DFT results

At the DFT-PBEsol level, a two-dimensional (2D) nanosheet of SnTiS2Se2 shows a N(E) within ~0.2 eV of EF of 0.215 states/eV per atom.
According to DFT-PBE, Sc2InN3 in Immm, no. 71 (at 2 GPa) has an a-axis lattice constant of 3.242 angstrom, a length of lattice vector b of 4.572 angstrom, a lattice constant c of 9.652 angstrom, a theoretical density of 5.728 g/cc, a nearest-neighbor distance averaged over all atoms of 2.241 angstrom and a smallest first-neighbour distance of scandium of 2.218 angstrom.
According to DFT-PBEsol, LiNbO3 in Pna2_1, no. 33 ((001) in-plane biaxial strain of +1.2%) has an a-axis lattice constant of 5.445 angstrom, a length of lattice vector b of 5.200 angstrom, a lattice constant c of 7.554 angstrom, a theoretical density of 4.591 g/cc, a nearest-neighbor distance averaged over all atoms of 1.923 angstrom and a smallest first-neighbour distance of lithium of 1.999 angstrom. As measured, unstrained LiNbO3 (R3c) has a density of 4.7 g/cm³ (single crystal, Li-deficient).
At the PET-MAD-S 1.6 (machine-learned potential) level, InAuSb2 in P-4m2, no. 115 (remark: doubtful: it relaxed to a cell whose proportions differ from the given one's by over 8%) shows an average volume per atom of 31.8 Å^3/atom.
According to PET-MAD-S 1.6 (machine-learned potential), MgGeN2 in P3m1, no. 156 ((0001) in-plane biaxial strain of +0.5%) has an average volume per atom of 12.1 Å^3/atom.
At the DFT-PBE level, Mg2CrSO8 in Amm2, no. 38 shows a computed energy gap of 2.60 eV.
According to Tersoff (force field), high quartz (SiO2) (uniaxial strain ∥ [0001]: +1%) has an E(ε) − E(0) of 0.330 meV per atom and a σ (uniaxial, tension positive) of 0.737 GPa.
At the RPBE level, Sc2FeAlO6 in P4/mmm, no. 123 (at 12 GPa) shows a N(E) within ~0.2 eV of EF of 0.300 states/eV per atom, a degree of spin polarisation around EF of -55.13 % and a largest atomic spin magnetic moment of 1.429 Bohr magnetons.
At the HSE06@PBE level, Sn3N4 in I-43d shows a computed energy gap of 1.05 eV. As measured, Sn3N4 (γ, spinel, Fd-3m) has a band gap of 1.55 eV.
At the DFT-PBE level, a two-dimensional (2D) nanosheet of WTe2 shows a VBM depth below vacuum of 4.69 eV.
At the LAK level, Ta2Se5 in Cmmm (at 2 GPa) (remark: doubtful: the average over energy may be far from the value at the Fermi level itself, and can even change the other way) shows a N(E) within ~0.2 eV of EF of 0.533 states/eV per atom.
At the PBEsol+D3(BJ) level, In5AlP6 in P3m1 shows an average volume per atom of 24.3 Å^3/atom.
At the SevenNet-l3i5 (machine-learned potential) level, MnVAsP in P3m1, no. 156 shows a compression modulus of 156 GPa.
At the DFT (LDA) level, RbFeCl3 in P63/mmc (+2% biaxial strain in the (0001) plane) shows a net spin moment of 0.80 μB per atom.
At the PET-OMAD-S (machine-learned potential) level, GeO2 in P3121 (at 6 GPa) shows an enthalpy relative to the P6222 phase of -199.0 meV per atom.
According to PET-OMat-S (machine-learned potential), FeCoO2 in P4/mmm, no. 123 ((001) in-plane biaxial strain of -1.5%) (remark: not the ground state) has an E(ε) − E(0) of 2.303 meV per atom and an average in-plane normal stress (+ tensile, − compressive) of -2.595 GPa.
At the GFN1-xTB (tight binding) level, wurtzite BN (-2.25% (0001) biaxial strain, out-of-plane dimension fixed) shows a softest optical mode frequency at q = 0 (negative if unstable) of 460.9 1/cm.
At the optB86b-vdW level, HfGeO4 in I4_1md, no. 109 shows an effective mass of electrons of 0.33 m_0.
According to DFT-PBEsol, Ba2HfTiO6 in Fm-3m, no. 225 (remark: without LO-TO splitting) has a top zone-centre optical mode of 779 1/cm.
At the DFT-PBE level, LiLu4Mn3Sn4 in Cm, no. 8 shows a computed band gap on the k-point mesh, which may exceed the true gap (0 if below 0.1 eV) of 0.00 eV.
At the DFT-PBE level, RbLiSO4 in P63 shows a theoretical density of 2.849 g/cc, a nearest-neighbor distance averaged over all atoms of 1.776 angstrom, an a-axis lattice constant of 5.327 angstrom, a lattice constant c of 8.940 angstrom and an average distance from the Rb site to its 9 nearest neighbors of 3.075 angstrom.
At the DFT-PBE level, AgBiO2 in R-3m, no. 166 ((0001) in-plane biaxial strain of +1%) shows an a-axis lattice constant of 3.735 angstrom, a lattice constant c of 19.05 angstrom, a theoretical density of 7.551 g/cc, a nearest-neighbor distance averaged over all atoms of 2.159 angstrom, a smallest first-neighbour distance of bismuth of 2.423 angstrom and a maximum first-shell bond length around bismuth of 2.423 angstrom.
According to DFT (r2SCAN), CsCl-type SnSb in Pm-3m, no. 221 has an average volume per atom of 26.9 Å^3/atom. In experiments on SnSb (Fm-3m), the volume is 28.79 Å³/atom (diffraction).
At the rev-vdW-DF2 level, SnGe2Si5 in P3m1 (+0.8% biaxial strain in the (0001) plane) shows an average volume per atom of 23.1 Å^3/atom.
According to DFT-PBEsol, Fe2PtPd3Ni2 in Pmm2, no. 25 has an average volume per atom of 13.0 Å^3/atom.
At the PET-MAD-S 1.6 (machine-learned potential) level, Mo2As2O in R-3m, no. 166 (uniaxial strain ∥ [0001]: -1.5%) shows an average volume per atom of 19.6 Å^3/atom.
According to r2SCAN+rVV10, NaVPO5 in C2/c, no. 15 (spins antiparallel between neighbouring (001) planes) has a computed energy gap of 0.55 eV.
According to DFT (LDA), Mg6Se5Te in R3, no. 146 has an effective mass of electrons of 0.18 m_0.
According to PET-OMat-S (machine-learned potential), Al2RuFeO6 in R3 has a compression modulus of 180 GPa.
According to r2SCAN+D3(BJ), AsI3 in R-3, no. 148 has an a-axis lattice constant of 7.193 angstrom, a lattice constant c of 20.66 angstrom and a theoretical density of 4.904 g/cc. In the lab, AsI3 (R-3) shows a = 7.248, c = 21.548 Å (rhombohedral) and a density of 4.73 g/cm³ (hexagonal, 298 K).
At the DFT (r2SCAN) level, Ag3NbS4 in P-43m, no. 215 shows an average volume per atom of 27.6 Å^3/atom.
According to DFT-PBE, Y4MnCuTi2O12 in P-1 has a net spin moment of 0.20 μB per atom.